First-principles data

WMoO6 [No. 6], +3% equibiaxial strain in (001), other strain components zero by rVV10 (remark: doubtful) -> hole mass (harmonic mean over directions) 1.942 m_e, energy relative to the unstrained cell 19.92 meV/atom
LaAlO3 [Imma] by LAK -> theoretical band gap 4.5 eV; vs measured: LaAlO3 (perovskite): band gap = 5.6 eV (d-state bandgap)
K3W4O12 [No. 229], under an applied pressure of 4 GPa by GGA-PBEsol -> volume 12 Å³ per atom
Ba2CeMoS6 [No. 123] by WC -> spin polarisation near the Fermi level 27.88 %, largest spin moment on one atom 0.820 μB
NaLiB2Br8 [No. 38] by GGA-PBE (remark: doubtful: it includes the strain energy of another functional's geometry) -> formation energy -1.1 eV per atom
Ti6GaAs [No. 187], biaxially strained by -2% in the (0001) plane by GGA-PBEsol (remark: doubtful) -> energy relative to the unstrained cell 11.90 meV/atom
AlNbO4 [No. 115], under an applied pressure of 20 GPa by optB86b-vdW (remark: doubtful) -> electron effective mass 0.73 electron masses
Ru4GeSi3 [No. 146] by GGA-PBEsol -> theoretical smallest direct gap 0.284 eV
CaRe2PAs [P3m1], at 4 GPa by GGA-PBEsol -> density of states within about 0.2 eV of the Fermi level 0.489 states/eV per atom
Al5P2As3 [R3m] by MACE-MPA-0+D3(BJ) (machine-learned potential) -> elastic constant C44 33.16 GPa
SiC [No. 156], +2.4% equibiaxial strain in (10-10), other strain components zero by GGA-PBEsol (remark: without LO-TO splitting) -> highest zone-center phonon 870 cm⁻¹; vs measured: unstrained SiC (3-layer polytype, F-43m): highest zone-centre phonon = 795 cm⁻¹ (Raman)
TaV2ReS8 [No. 10] by r2SCAN+rVV10 -> density of states within about 0.4 eV of the Fermi level 0.560 states/eV per atom
Cr3Fe3Ni2C2 [No. 115], +0.8% uniaxial deformation along [110] by GGA-PBEsol (remark: doubtful) -> lattice constant a 3.735 Å, lattice constant c 7.466 Å, density 7.414 g/cm³, mean distance to the nearest neighbour 2.011 Å, shortest distance from Ni to its first shell of neighbours 2.593 Å, longest distance from Ni to its first shell of neighbours 2.688 Å
ScAlN2 [P4/mmm] by GGA-PBE -> formation energy -1.5 eV per atom
calcite-type FeBO3 by r²SCAN (remark: not the ground state) -> lattice constant a 4.645 Å, lattice constant c 14.48 Å, density 4.221 g/cm³, mean distance to the nearest neighbour 1.510 Å, shortest distance from O to its first shell of neighbours 1.379 Å, longest distance from O to its first shell of neighbours 1.379 Å; vs measured: a = 4.626, c = 14.496 Å (calcite structure), density = 4.28 g/cm³ (trigonal, 298 K, X-ray density)
SnSSe, two-dimensional structure by r²SCAN (remark: doubtful) -> electron affinity 5.0 eV